Computed values

Task: estimate the DFT-PBEsol result for a (001)-oriented Ag₂Ca₄Sr surface (P2₁/m) (t_film = 8.2 Å) (remark: doubtful).
Answer: near-Fermi-level density of states (DOS, window half-width ≈ 0.2 eV) 0.713 states/eV per atom

Q: What does DFT-PBEsol give for Pt on the Mn site in WMn₂Ba₃O₉ (P3̄m1) (on 1 of 4 sublattice sites)?
A: The M_tot per cell is 13 μB and the largest atomic spin magnetic moment is 3.673 μB.

Task: estimate the DFT-r2SCAN result for Al on the Si site in PdTiSi (Pnma) (on 1 of 8 sublattice sites).
Answer: unit-cell parameter a 6.345 Å, lattice parameter b 3.779 Å, c-axis length 7.419 Å, ⟨d⟩ from the doped site to its 9 NNs 2.623 Å and lattice volume change on a per-atom basis 0.839 %

Task: estimate the DFT-HSE06 result for the (100) surface of Ti2VC3 (I4/mmm) (4.5 Å film) (remark: doubtful: it includes the strain energy of another functional's geometry).
Answer: E_surf 3.89 J/m2

Task: estimate the DFT-r2SCAN result for LaAs₅ (P2₁/m).
Answer: unit-cell parameter a 4.907 Å, lattice parameter b 10.42 Å and c-axis length 6.022 Å

Task: estimate the DFT-HSE06 result for Sr3Pt (P6322).
Answer: incompressibility 20 GPa

Task: estimate the OFR2 result for Sc2Ge2O7 (Fd-3m).
Answer: strong optical absorption onset E_onset at 10 μm⁻¹ 4.636 eV, spectral reflectance at 589 nm 14.67 %, real part of the complex refractive index at 589 nm 2.241, k at 589 nm 0.000, real part of the complex refractive index at 193 nm 2.299 and k at 193 nm 1.254
Experimentally, Sc2Ge2O7 (C2/m) has a refractive index of 1.847.

Q: What does optB88-vdW give for Al₄In₃AuBa₂ (P4̄m2)?
A: The near-Fermi-level density of states (DOS, window half-width ≈ 0.4 eV) is 0.368 states/eV per atom.

Q: What does DFT (LDA) give for CoRuCu10 (Cm)?
A: The theoretical energy gap is 0.00 eV.

Q: What does DFT-PBEsol give for ordered Sc₆IrTe₀.₅Se₁.₅ (P6̄)?
A: The atomic volume is 19.9 A^3/atom.

Task: estimate the DFT-HSE06 result for a neutral Pt-on-Fe antisite defect in Ni₅Pt₄Fe₄ (P1̄) (26-site supercell).
Answer: near-Fermi-level density of states (DOS, window half-width ≈ 0.4 eV) 0.319 states/eV per atom, spin polarization around the Fermi energy -32.66 %, M_tot per cell 34.29 μB and largest atomic spin magnetic moment 3.562 μB

Task: estimate the DFT (LDA) result for WTaO₄ (Pmn2₁).
Answer: theoretical energy gap 0.00 eV

Task: estimate the DFT-PBEsol result for a neutral vacancy on the In sublattice (site 3 of 5) in Ga₂In₅P₅As₂ (Imm2) (vs. pure elements, 28 atoms/cell).
Answer: E_form 3.00 eV

Q: What does EAM (force field) give for AgCu2Al4 (R-3m) (remark: without LO-TO splitting)?
A: The highest optical phonon frequency at Γ is 298 cm-1.

Q: What does r²SCAN-L give for Ga₂CuPdCa (I4̄m2) (remark: doubtful: it includes the strain energy of another functional's geometry)?
A: The formation energy is -0.50 eV per atom.

Q: What does HSE12s give for the (010) surface of CuSnSbSe3 (P21/m) (8.0 Å film)?
A: The conduction band minimum below the vacuum level is 4.40 eV.

Task: estimate the DFT-PBEsol result for La4PtSeTeS (Imma).
Answer: formation energy -1.62 eV per atom

Q: What does DFT-PBEsol give for Cu₃La (P6₃/mmc)?
A: The formation energy is -0.06 eV per atom.

Q: What does DFT-HSE06 give for β-TaNO (P2₁/c)?
A: The unit-cell parameter a is 4.968 Å, the lattice parameter b is 5.024 Å and the c-axis length is 5.171 Å.
Measurements on TaNO (P21/c) find a = 4.967, b = 5.035, c = 5.183 Å (baddeleyite (monoclinic), 300 K, powder XRD, on the paper's own axes).

Task: estimate the DFT (LDA) result for Ir substituting for Co (site 2 of 2) in Co4NiSi10 (I4/mmm) (25% Ir).
Answer: near-Fermi-level density of states (DOS, window half-width ≈ 0.4 eV) 0.289 states/eV per atom

Q: What does PET-OMAD-S (machine-learned potential) give for GaB₂ (P6/mmm)?
A: The atomic volume is 9.6 A^3/atom.

Task: estimate the DFT-PBEsol result for TiErSi (P4/nmm).
Answer: near-Fermi-level density of states (DOS, window half-width ≈ 0.2 eV) 3.044 states/eV per atom, spin polarization around the Fermi energy -66.24 % and largest atomic spin magnetic moment 2.571 μB
In experiments on it, the ordered moment is 8.4 μB (for Er, 2 K, neutron powder diffraction).

Task: estimate the DFT-r2SCAN result for Si on the In site in Sn₂InAg₅ (I4/mmm) (on 1 of 4 sublattice sites).
Answer: near-Fermi-level density of states (DOS, window half-width ≈ 0.4 eV) 0.301 states/eV per atom

Task: estimate the SG4 result for CuPt₄Nb₅ (P4/mmm).
Answer: theoretical energy gap 0.00 eV